First-principles data

MnP-type nickel monosilicide [Pnma] | MS2 | elastic stiffness coefficient c33: 251 GPa | elastic stiffness coefficient c44: 118 GPa | elastic stiffness coefficient c66: 143 GPa
orthorhombic ZnSb [Pbca] | r2SCAN+rVV10 | elastic stiffness coefficient c33: 105 GPa | elastic stiffness coefficient c44: 22.8 GPa | elastic stiffness coefficient c66: 38.8 GPa
dwornikite (NiSO₄·H₂O) | RPBE | elastic stiffness coefficient c33: 78.4 GPa | elastic stiffness coefficient c44: 28.5 GPa | elastic stiffness coefficient c66: 32.1 GPa
LaRu₄P₁₂ (lanthanum ruthenium phosphide) [Im3̄] | r2SCAN+D3 | elastic stiffness coefficient c33: 326 GPa | elastic stiffness coefficient c44: 115 GPa | elastic stiffness coefficient c66: 115 GPa
GdPdBi [F-43m] | rev-vdW-DF2 | elastic stiffness coefficient c33: 129 GPa | elastic stiffness coefficient c44: 36.3 GPa | elastic stiffness coefficient c66: 36.3 GPa
rock salt zirconium(IV) carbide [Fm3̄m] | revPBE+D3 | elastic stiffness coefficient c33: 512 GPa | elastic stiffness coefficient c44: 156 GPa | elastic stiffness coefficient c66: 156 GPa [experiment: C44 159 GPa (rock salt, single crystal)]
Bi4Si3O12 [I-43d] | AM05 | elastic stiffness coefficient c33: 128 GPa | elastic stiffness coefficient c44: 49.4 GPa | elastic stiffness coefficient c66: 49.4 GPa
orthorhombic caesium lead bromide [Pnma] | vdW-DF3-opt2 (remark: it relaxed far from the starting structure) | elastic stiffness coefficient c33: 16.3 GPa | elastic stiffness coefficient c44: 6.0 GPa | elastic stiffness coefficient c66: 7.6 GPa
beryllium aluminium silicate (Be₃Al₂Si₆O₁₈) [P6/mcc] | SCAN | elastic stiffness coefficient c33: 293 GPa | elastic stiffness coefficient c44: 68.3 GPa | elastic stiffness coefficient c66: 89.9 GPa [experiment: C33 265 GPa (beryl), C44 66.1 GPa (hexagonal, single crystal, 298 K), C66 97.25 GPa (beryl)]
La₃S₄ (lanthanum sulfide) [I4̄3d] | r2SCAN+rVV10 | elastic stiffness coefficient c33: 124 GPa | elastic stiffness coefficient c44: 32.0 GPa | elastic stiffness coefficient c66: 32.0 GPa
wolframite-type magnesium wolframate [P2/c] | PBE+D3 | elastic stiffness coefficient c33: 279 GPa | elastic stiffness coefficient c44: 72.7 GPa | elastic stiffness coefficient c66: 41.7 GPa
face-centered cubic platinum | r2SCAN+D4 | elastic stiffness coefficient c33: 342 GPa | elastic stiffness coefficient c44: 59.0 GPa | elastic stiffness coefficient c66: 59.0 GPa [experiment: C44 76.5 GPa (single crystal, 300 K)]
hcp rhenium [P6₃/mmc] | r2SCAN+D3 | elastic stiffness coefficient c33: 728 GPa | elastic stiffness coefficient c44: 162 GPa | elastic stiffness coefficient c66: 182 GPa [experiment: C33 682.7 GPa (single crystal, 298 K, adiabatic), C44 162.5 GPa (single crystal, 298 K, adiabatic), C66 171.4 GPa (hexagonal, single crystal, 298 K)]
cerium(III) vanadate (CeVO₄) [I4₁/amd] | PBE0 | elastic stiffness coefficient c33: 308 GPa | elastic stiffness coefficient c44: 40.0 GPa | elastic stiffness coefficient c66: 9.3 GPa
intermetallic Mn₃Sn [P6₃/mmc] | DFT-PBE | elastic stiffness coefficient c33: 217 GPa | elastic stiffness coefficient c44: 34.6 GPa | elastic stiffness coefficient c66: 66.7 GPa [experiment: C33 165.3 GPa (hexagonal kagome, antiferromagnetic, single crystal, 300 K, resonant ultrasound spectroscopy), C44 52 GPa (hexagonal kagome, antiferromagnetic, single crystal, 300 K, resonant ultrasound spectroscopy), C66 50.8 GPa (hexagonal kagome, antiferromagnetic, single crystal, 300 K, resonant ultrasound spectroscopy)]
alpha-gallium mononitride | BEEF-vdW | elastic stiffness coefficient c33: 346 GPa | elastic stiffness coefficient c44: 89.4 GPa | elastic stiffness coefficient c66: 106 GPa [experiment: C33 379 GPa (wurtzite), C44 105 GPa (wurtzite, single crystal, bulk), C66 123 GPa]
pyrite-type nickel disulphide | r2SCAN0 | elastic stiffness coefficient c33: 182 GPa | elastic stiffness coefficient c44: 70.3 GPa | elastic stiffness coefficient c66: 70.3 GPa
chalcopyrite silver selenogallate [I4̄2d] | MS2 | elastic stiffness coefficient c33: 67.4 GPa | elastic stiffness coefficient c44: 17.3 GPa | elastic stiffness coefficient c66: 27.2 GPa [experiment: C33 70.7 GPa (inelastic neutron scattering), C44 21.2 GPa (inelastic neutron scattering), C66 24.7 GPa (inelastic neutron scattering)]
V₂GeC MAX phase | DFT-PBEsol | elastic stiffness coefficient c33: 307 GPa | elastic stiffness coefficient c44: 160 GPa | elastic stiffness coefficient c66: 92.3 GPa
γ'-MoC [P63/mmc] | revPBE | elastic stiffness coefficient c33: 464 GPa | elastic stiffness coefficient c44: 157 GPa | elastic stiffness coefficient c66: 175 GPa
vanadium aluminium carbide MAX phase | optB88-vdW | elastic stiffness coefficient c33: 318 GPa | elastic stiffness coefficient c44: 146 GPa | elastic stiffness coefficient c66: 129 GPa
B1 potassium fluoride | B3LYP | elastic stiffness coefficient c33: 64.4 GPa | elastic stiffness coefficient c44: 14.5 GPa | elastic stiffness coefficient c66: 14.5 GPa [experiment: C44 12.5 GPa (cubic, single crystal, 298 K)]
calcite calcium carbonate | revTPSS | elastic stiffness coefficient c33: 81.4 GPa | elastic stiffness coefficient c44: 33.4 GPa | elastic stiffness coefficient c66: 44.5 GPa [experiment: C33 85.57 GPa (calcite, single crystal, 300 K), C44 32.69 GPa (calcite, single crystal, 300 K), C66 43.3 GPa (calcite, single crystal)]
elemental chromium (Cr) [Im3̄m] | BEEF-vdW | elastic stiffness coefficient c33: 392 GPa | elastic stiffness coefficient c44: 97.9 GPa | elastic stiffness coefficient c66: 97.9 GPa [experiment: C44 99 GPa (bcc, 298 K)]
ulexite (NaCaB₅O₆(OH)₆·5H₂O) | BEEF-vdW | elastic stiffness coefficient c33: 52.5 GPa | elastic stiffness coefficient c44: 14.8 GPa | elastic stiffness coefficient c66: 6.6 GPa
akimotoite (magnesium metasilicate) | optB86b-vdW | elastic stiffness coefficient c33: 348 GPa | elastic stiffness coefficient c44: 102 GPa | elastic stiffness coefficient c66: 144 GPa [experiment: C33 382 GPa (ilmenite structure, 298 K), C44 106 GPa (ilmenite structure, 298 K), C66 152 GPa (ilmenite, single crystal)]
sursassite Mn₂Al₃Si₃O₁₁(OH)₃ | r2SCAN+D4 | elastic stiffness coefficient c33: 289 GPa | elastic stiffness coefficient c44: 68.3 GPa | elastic stiffness coefficient c66: 94.0 GPa
W [Im-3m] | optB86b-vdW | elastic stiffness coefficient c33: 536 GPa | elastic stiffness coefficient c44: 147 GPa | elastic stiffness coefficient c66: 147 GPa [experiment: C44 151.4 GPa (cubic, single crystal, 293 K)]
TbB4 [P4/mbm] | optB88-vdW | elastic stiffness coefficient c33: 432 GPa | elastic stiffness coefficient c44: 113 GPa | elastic stiffness coefficient c66: 133 GPa
L12 Cu₃Au [Pm3̄m] | DFT (LDA) | elastic stiffness coefficient c33: 239 GPa | elastic stiffness coefficient c44: 87.0 GPa | elastic stiffness coefficient c66: 87.0 GPa [experiment: C44 68 GPa (L1_2, single crystal, 298 K)]
NaLiHSiB₃O₈ [P2₁/c] | revPBE | elastic stiffness coefficient c33: 113 GPa | elastic stiffness coefficient c44: 26.7 GPa | elastic stiffness coefficient c66: 25.0 GPa
MgAgAs-type ErPdSb | optB88-vdW | elastic stiffness coefficient c33: 145 GPa | elastic stiffness coefficient c44: 47.7 GPa | elastic stiffness coefficient c66: 47.7 GPa